DFT results

PET-OMAD-S (machine-learned potential) run on cobalt nickel silicide (CoNiSi2) (space group Pmn21, no. 31), -0.5% biaxial strain parallel to (100) finished: atomic volume = 11.6 Å³/atom
GGA-PBEsol run on CsSrCl3 (space group Cm), -0.75% uniaxial strain along [100] finished: atomic volume = 35.5 Å³/atom
PW91 run on BaSb2O6 (barium antimonate) (space group P-31m, no. 162), +1.2% biaxial strain parallel to (0001) finished: atomic volume = 16.9 Å³/atom; vs expt.: unstrained BaSb2O6 (P-31m): volume = 15.59 Å³/atom (294 K, diffraction)
r²SCAN run on hexagonal diamond (carbon), +1.6% biaxial strain parallel to (0001) finished: atomic volume = 5.8 Å³/atom; vs expt.: unstrained C (P63/mmc): volume = 5.56 Å³/atom (diffraction)
GGA-PBEsol run on SiO2 (silicon dioxide) (space group Pccn, no. 56) finished: atomic volume = 13.8 Å³/atom; vs expt.: SiO2 (P3221): volume = 12.55 Å³/atom (diffraction)
PET-OMAD-S (machine-learned potential) run on hafnium tantalum carbide (Hf2TaC3) (space group P-3m1, no. 164) finished: atomic volume = 11.7 Å³/atom
GGA-PBEsol run on lanthanum tantalum oxide (La3TaO7) (space group C2221, no. 20) finished: atomic volume = 14.9 Å³/atom
GGA-PBEsol run on yttrium lutetium aluminum oxide (YLuAl2O6) (space group P-3m1, no. 164) finished: atomic volume = 11.4 Å³/atom
rev-vdW-DF2 run on Ge2ScSbTe5 (space group Cm, no. 8) finished: atomic volume = 31.0 Å³/atom
RPBE run on ordered Ge0.75Si0.25 (space group P-3m1, no. 164) finished: atomic volume = 23.6 Å³/atom
GGA-PBE run on Mg6Zn2CN (space group P4/mmm, no. 123), -1.6% biaxial strain parallel to (100) finished: atomic volume = 16.2 Å³/atom
PET-OMAD-S (machine-learned potential) run on Ga3PAs2 (space group P3m1), P3m1 order with 17% unlike pairs finished: atomic volume = 21.8 Å³/atom
MACE-MPA-0 (machine-learned potential) run on Bi7Sb (space group R3m), -2% uniaxial strain along [0001] finished: atomic volume = 36.3 Å³/atom
GGA-PBEsol run on 413 MAX phase Ti4AlN3 finished: atomic volume = 11.1 Å³/atom; vs expt.: volume = 11.33 Å³/atom (diffraction)
vdW-DF-cx run on ordered W0.75Mo0.25S2 (space group Pm, no. 6) finished: atomic volume = 17.8 Å³/atom
GGA-PBEsol run on ordered GaP0.5As0.5 (space group F-43m, no. 216) finished: atomic volume = 21.3 Å³/atom
r²SCAN run on HfV3O8 (space group C222) finished: atomic volume = 11.5 Å³/atom
PET-OMAD-S (machine-learned potential) run on W2Ta3 intermetallic (space group Fmmm, no. 69), ε_[100] = -1%, uniaxial finished: atomic volume = 16.8 Å³/atom
GGA-PBE run on Sc5NiSb3 (space group P63/mcm) finished: atomic volume = 21.2 Å³/atom
PET-OMAD-S (machine-learned potential) run on hcp niobium metal (space group P63/mmc, no. 194) finished: atomic volume = 18.1 Å³/atom; vs expt.: Nb (Im-3m): volume = 18.56 Å³/atom (diffraction)
PET-OMat-S (machine-learned potential) run on zinc-blende gallium(III) nitride (space group F-43m, no. 216) finished: atomic volume = 11.8 Å³/atom; vs expt.: GaN (P63mc): volume = 11.52 Å³/atom (diffraction)
MACE-MPA-0 (machine-learned potential) run on ordered Hf0.5Ti0.5S2 (space group P-4m2, no. 115) finished: atomic volume = 19.2 Å³/atom
GGA-PBEsol run on lanthanum cobalt palladium silicide (LaCoPdSi2) (space group I-4m2, no. 119) finished: atomic volume = 16.8 Å³/atom
PET-OMat-S (machine-learned potential) run on Th2Sn3Bi3 intermetallic (space group R-3m, no. 166), ε_[0001] = -3%, uniaxial finished: atomic volume = 28.8 Å³/atom